DFT results

NiPtTe10 (C2/m) by PBEsol+DMFT => maximum long-time d-shell magnetic moment in the paramagnetic phase 0.104 Bohr magnetons, largest unscreened (instantaneous) d-shell local moment 1.019 Bohr magnetons, effective mass enhancement 1.065
cubic calcium zirconate (Pm-3m) by rigid-ion Morse (force field) => volume 14.0 Å³ per atom; vs experiment: volume 12.99 Å³/atom (diffraction)
Pb2CdSnTe4 (R3m) by r2SCAN meta-GGA => harmonic mean of the directional hole effective masses 0.243 m_e
4H-zinc sulphide, +1.2% equibiaxial strain in (0001) by DFT (PBEsol) => lattice strain perpendicular to the (0001) planes -0.770 %
CsLu2F7 (Cmmm) by optB88-vdW => conduction-band effective mass 0.67 m_e
AlInB2N4 (Pm), using the GaAlB2N4 cell parameters by M05 => computed E_g^dir 4.998 eV
RuCs2O2Cl4 (I4/mmm) by HSE06 hybrid DFT => computed E_g^dir 3.058 eV
ZnHf2N (P6_3/mmc) by CHGNet 0.3.0 (machine-learned potential) => lowest Γ-point phonon frequency excluding acoustic modes (imaginary reported as negative) 27.66 cm⁻¹
SnPb3MgS5 (R3m) by HSE06 hybrid DFT => formation energy -0.69 eV per atom
Sc4N3 (Pm-3m) by HSE06 hybrid DFT => computed band gap E_g 0.00 eV
K2CdCl2Br2 (I4/mmm) by DFT (PBEsol) => shear modulus (VRH average) 8.04 GPa, Young's modulus (Voigt–Reuss–Hill average) 21.38 GPa, stiffness matrix element C11 42.21 GPa, stiffness matrix element C12 9.58 GPa, stiffness matrix element C13 12.32 GPa
TiZn3 (P63/mmc), on the lattice of ZrZn3 by BLYP => near-Fermi-level density of states (DOS, window half-width ≈ 0.2 eV) 0.607 states/eV per atom
Pb2ClF5 (I4mm) by HSE06 hybrid DFT => mass density 4.580 g/cc, mean distance to the closest neighbouring atom 2.167 Å, lattice parameter a 6.267 Å, unit cell dimension c 10.06 Å, average distance from F to the nearest atom 2.087 Å, average distance from Cl to the nearest atom 2.420 Å
gadolinium vanadate (P4/nbm), -2% axial strain in the [110] direction by HISS (remark: without LO-TO splitting) => highest phonon wavenumber at q = 0 (without LO–TO splitting) 885 cm⁻¹; vs experiment: unstrained GdVO4 (I41/a): highest zone-centre phonon 830 cm⁻¹ (Raman)
Au2Ni4MnMgN2 (I4/mmm) by HSE06 hybrid DFT (remark: not the ground state) => near-Fermi-level density of states (DOS, window half-width ≈ 0.2 eV) 0.147 states/eV per atom, spin polarisation near the Fermi level -17.81 %, maximum site-projected spin moment 3.492 Bohr magnetons
Ba3SnS4 (Pmm2) by AM05 => volume 30.8 Å³ per atom
half-Heusler NiZrGe, +1.5% equibiaxial strain in (001) by GW (G0W0@HSE06) => computed E_g^dir 1.846 eV
AuNb (Pmma) by r2SCAN meta-GGA => formation energy -0.14 eV per atom
CaBa2F6 (Immm) by r2SCAN meta-GGA => volume 17.5 Å³ per atom
KInSiGeO6 (C2) by r2SCAN meta-GGA => formation energy -2.26 eV per atom
Ta4C2PS (P-6m2) by optB88-vdW => near-Fermi-level density of states (DOS, window half-width ≈ 0.2 eV) 0.367 states/eV per atom
Cu3YCa2 (P4/mmm) by PET-MAD-S 1.6 (machine-learned potential) => shear modulus (VRH average) 25.27 GPa, Young's modulus (Voigt–Reuss–Hill average) 64.60 GPa, stiffness matrix element C11 82.65 GPa, stiffness matrix element C12 31.36 GPa, stiffness matrix element C13 30.67 GPa, stiffness matrix element C33 85.86 GPa
AgRu2Mg3 (P4/mmm) by r2SCAN+rVV10 => volume 16.1 Å³ per atom
double perovskite strontium aluminum tantalate by DFT-LDA => average ε_∞ 4.400, directionally averaged long-wavelength refractive index 2.098, extraordinary minus ordinary refractive index 0.000
molybdenum(VI) oxide (Pbcm) by HSE06 hybrid DFT => volume 14.1 Å³ per atom; vs experiment: MoO3 (Pnma): volume 12.69 Å³/atom (diffraction)
Sn3V2S7Se3 (P3m1) by r2SCAN+D3(BJ) (remark: without LO-TO splitting) => highest phonon wavenumber at q = 0 (without LO–TO splitting) 379 cm⁻¹
MgRb2GeO4 (I-4) by DSH => computed band gap E_g 7.56 eV
AlNi4Y (Cmmm) by MACE-MPA-0 (machine-learned potential) => formation energy -0.51 eV per atom
chalcopyrite magnesium silicon phosphide, +2% axial strain in the [100] direction by r2SCAN meta-GGA => E_strained − E_unstrained 2.113 meV per atom, uniaxial stress (tension positive) 1.666 GPa
HfBaP2O8 (P-3m1), +1.5% equibiaxial strain in (0001) by DFT (PBEsol) => lowest Γ-point phonon frequency excluding acoustic modes (imaginary reported as negative) 18.06 cm⁻¹, average ε_∞ 3.075, directionally averaged long-wavelength refractive index 1.753, extraordinary minus ordinary refractive index -0.019
GaCo2Sc3 (P4/mmm), -2.4% axial strain in the [001] direction by PET-OMat-S (machine-learned potential) (remark: without LO-TO splitting) => highest phonon wavenumber at q = 0 (without LO–TO splitting) 299 cm⁻¹
GeCO2Cl (C2/m), using the PbCO2Cl cell parameters by r2SCAN meta-GGA => lowest Γ-point phonon frequency excluding acoustic modes (imaginary reported as negative) 51.38 cm⁻¹, average ε_∞ 3.473, directionally averaged long-wavelength refractive index 1.863